DFT results

CoAgGe$_2$ in Pmn2$_1$ by DFT-PBEsol (remark: doubtful: it includes the strain energy of another functional's geometry) => E$_{form}$ 0.03 eV/atom
SiGe in P3m1, +1.5% shear strain between [1-100] and [0001] by DFT-PBEsol => mean nearest-neighbor separation 2.388 Å, shortest Ge–neighbor distance in the first coordination shell 2.385 Å, maximum distance from Ge to its first-shell neighbors 2.423 Å
hcp Mg in P6$_3$/mmc, (10-10)-plane biaxial strain: +1.5% by DFT-PBEsol => c-axis length 5.168 Å, calculated density 1.775 g/cm3, mean nearest-neighbor separation 3.166 Å, shortest Mg–neighbor distance in the first coordination shell 3.166 Å, maximum distance from Mg to its first-shell neighbors 3.234 Å, strain component in the direction normal to (10-10) -1.374 % [observed: unstrained Mg (hcp, P63/mmc): a = 3.209, c = 5.213 Å (293 K); unstrained Mg (hex, P63/mmc): density = 1.74 g/cm³]
ordered Cd$_{0.5}$Zn$_{0.5}$Se$_{0.5}$Te$_{0.5}$ in P3m1, uniaxially strained by +0.8% along [11-20] by Stillinger-Weber (force field) => cell volume per atom 28.2 A^3/atom
NaInO2 in R-3m by GLLB-SC => computed VBM–CBM gap 3.82 eV [observed: NaInO2 (layered structure): band gap = 3.9 eV]
NaIO$_2$H$_2$ in Cmcm by DFT (LDA) (remark: doubtful: it includes the strain energy of another functional's geometry) => E$_{form}$ -0.43 eV/atom
AlIn3O6 in Cm by MACE-MPA-0 (machine-learned potential) => E$_{form}$ -1.95 eV/atom
tetragonal SiS2 in I-42d by DFT (LDA) (remark: doubtful: it includes the strain energy of another functional's geometry) => total-energy difference E − E_Ibam -15.61 meV/atom
MgZn3O4 in Cm by HSE06@PBE => computed VBM–CBM gap 3.12 eV [observed: Mg0.25Zn0.75O (alloy, wurtzite, P63mc): band gap = 3.8 eV (film, 300 K, optical absorption)]
BaSr2Sn3O9 in P-3m1 by MACE-MPA-0 (machine-learned potential) => lowest Γ-point phonon frequency excluding acoustic modes (imaginary reported as negative) -122.9 cm⁻¹
MoGe in P6/mmm, with the lattice vectors of FeGe by DFT-PBE => mean nearest-neighbor separation 2.483 Å, average Mo-site bond length (10 nearest neighbors) 2.484 Å
CaZrNP in R3m by DFT-PBEsol => electronic density of states near the Fermi level (within about 0.2 eV) 0.164 states/eV per atom, Fermi velocity averaged over the Fermi surface 5.522 10⁵ m/s
PbAl$_2$TiO$_6$ in P-3m1 by DFT (LDA) => cell volume per atom 10.8 A^3/atom
Cu3Au-type Ag$_3$In by DFT-r2SCAN => VRH Poisson's ratio 0.384, longitudinal wave velocity of the polycrystalline aggregate 3.528 km s⁻¹, polycrystalline shear wave velocity 1.532 km s⁻¹, θ$_D$ from the mean sound velocity 195.1 K
LuTaO4 in Pmn21 by SevenNet-0 (machine-learned potential) => cell volume per atom 21.4 A^3/atom [observed: LuTaO4 (P2/c): volume = 11.92 Å³/atom (diffraction)]
TiHf$_2$VSi$_4$ in Pmmm by MACE-MPA-0 (machine-learned potential) (remark: without LO-TO splitting) => highest optical phonon frequency at Γ 362 cm⁻¹
SbOBr3 in C2/m by DFT-r2SCAN (remark: doubtful: it includes the strain energy of another functional's geometry) => E$_{form}$ -0.76 eV/atom
ordered W$_{0.5}$Mo$_{0.5}$O$_3$, nanosheet, biaxial strain ε$_∥$ = -1% by DFT (LDA) (remark: doubtful) => CBM depth below vacuum 8.87 eV
In$_4$Ga$_3$Sb$_6$As in R3m by PET-OMat-S (machine-learned potential) => incompressibility 40 GPa
ordered Sc$_{0.75}$In$_{0.25}$N in R-3m, uniaxially strained by +0.8% along [0001] by PET-OMat-S (machine-learned potential) => cell volume per atom 12.0 A^3/atom
MnZn$_3$SeTe$_3$ in Amm2, at 2 GPa by DFT (LDA) => net magnetic moment μ 0.62 Bohr magnetons per atom
LiMnPO$_4$ in P-42c by r²SCAN0 => net magnetic moment μ 0.71 Bohr magnetons per atom
ordered ZnS$_{0.5}$Se$_{0.5}$ in P3m1, (0001)-plane biaxial strain: +2% by DFT-HSE06 => computed VBM–CBM gap 2.50 eV
Ge$_2$SbAlTe$_5$ in P3m1 by rev-vdW-DF2 => E$_{form}$ -0.18 eV/atom
HfWTi$_2$O$_8$ in Cm by DFT (LDA) => electronic density of states near the Fermi level (within about 0.4 eV) 0.328 states/eV per atom
AlAs, at 3 GPa by DFT-PBEsol => static dielectric constant κ 11.2 [observed: AlAs (F-43m) at ambient pressure: static permittivity = 10.06 (300 K)]
MnCr$_2$Se$_2$O$_{10}$ in C2/m by PBE+U => lattice parameter a 8.943 Å, cell parameter along the b axis 5.932 Å, c-axis length 8.057 Å, cell angle beta (conventional cell) 105.8 degrees
K3CoF6 in Fm-3m, +1.5% biaxial strain in the (001) plane by MACE-MPA-0 (machine-learned potential) => cell volume per atom 18.1 A^3/atom
FeMn$_7$C$_2$ in P4/mmm by MACE-MPA-0 (machine-learned potential) => elastic stiffness coefficient c$_{44}$ 72.74 GPa
In2GaAlSe6 in P-6m2 by DFT-PBE => lowest Γ-point phonon frequency excluding acoustic modes (imaginary reported as negative) -119.9 cm⁻¹
Sr$_2$Pt$_5$Cd$_5$ in P-6m2 by AM05 (remark: doubtful: it includes the strain energy of another functional's geometry) => E$_{form}$ -0.42 eV/atom
alpha-Li$_2$O by GW (G0W0 from PBE) => computed VBM–CBM gap 7.26 eV [observed: band gap = 8.0 eV (single crystal)]